{"compound": "Sb2O3", "space_group": "P21/c", "system": "-1.2% biaxial strain in the (010) plane", "method": "HSE06+D3(BJ)", "remark": "without LO-TO splitting", "top optical phonon [cm⁻¹]": 693, "lab value": "unstrained Sb2O3 (Pccn): highest zone-centre phonon 683 cm⁻¹ (by Raman scattering)"}
{"compound": "V5Al", "space_group": "P4/mmm", "method": "PET-OMat-S (machine-learned potential)", "remark": "without LO-TO splitting", "top optical phonon [cm⁻¹]": 324}